Simulation summary

formula	space group	system	functional	remark	result	experiment
Co1 Fe4	R-3m	(0001) surface, film thickness 4.1 Å	PBE	-	mean NN distance 2.302 Å; film thickness (nucleus to nucleus) 3.084 Å; shortest interatomic distance 2.269 Å	-
Hf2 N5 Ti1 W1 Zr1	Imm2	-	PET-OMat-S (machine-learned potential)	-	max. Γ phonon freq. (computed cell) 571.9 cm⁻¹	-
rock-salt ZnO	-	-	HSE06	-	computed bandgap energy 2.42 eV	ZnO (adamantine, P63mc): band gap = 3.3 eV (300 K)
Ag	R-3m	(0001) surface, film thickness 7.1 Å	r2SCAN	-	electronic DOS in a window of about ±0.2 eV centered on the Fermi energy 0.284 states/eV per atom	-
CuPt-type InAlP2	-	(11-20) surface, film thickness 4.0 Å	PBEsol	doubtful: it includes the strain energy of another functional's geometry	surface energy γ 0.64 J m-2	-
Janus SnSSe	P3m1	atomically thin sheet, 1-layer-thick film	PBE+D3(BJ)	-	cleaving energy 0.34 J m-2	-
BiYO2Te	I4mm	(100) surface, 7.8 Å film	r2SCAN+SOC	-	electron affinity 2.93 eV	-
zabuyelite (Li2CO3)	C2/c	(001) surface, film thickness 5.6 Å	r2SCAN	-	valence band maximum below the vacuum level 6.39 eV	-
TiO2-II	Pbcn	-	r2SCAN	-	lattice parameter a 4.548 Å; unit-cell parameter b 5.513 Å; cell parameter along the c axis 4.907 Å	a = 4.531, b = 5.501, c = 4.906 Å (powder, on the paper's own axes)
Ga1 In3 P4	Amm2	arsenic atom occupying a phosphorus lattice site (As_P) (next to 2 Ga and 2 In), doped at 1 in 16, biaxially strained by +2.25% in the (001) plane	LDA	doubtful: it includes the strain energy of another functional's geometry	ΔE_sub -0.05 eV	-
C2 Si1 Ti1	P6_3mc	-	SevenNet-0 (machine-learned potential)	-	G_VRH 67.99 GPa; Young's modulus E in the Hill approximation 182.5 GPa; elastic stiffness c11 319.2 GPa; elastic stiffness c12 161.3 GPa; elastic stiffness c13 143.4 GPa; elastic stiffness c33 228.7 GPa	-
Al3 Ga1 N3 P1	P3m1	(11-20) surface, film thickness 8.2 Å	PBE	-	valence band maximum below the vacuum level 4.57 eV	-
Ge1 Hf1 O8 Si1 Zr1	I-4	-	LDA	doubtful: it includes the strain energy of another functional's geometry	heat of formation -3.27 eV atom⁻¹	-
Bi1 Rb3	P6_3/mmc	(0001) surface, film thickness 17.4 Å	optB86b-vdW	doubtful: it includes the strain energy of another functional's geometry	surface energy γ 0.23 J m-2	-
Au3 Pt5	I4/mmm	neutral antisite platinum on the gold sublattice (Pt_Au) (next to 4 Au and 8 Pt), simulation box of 32 atoms	r2SCAN	-	electronic DOS in a window of about ±0.4 eV centered on the Fermi energy 0.873 states/eV per atom	-
B2AlN3	I-4m2	(100) surface, 6.8 Å film	PBE0@PBE	-	computed lowest direct bandgap 3.572 eV	-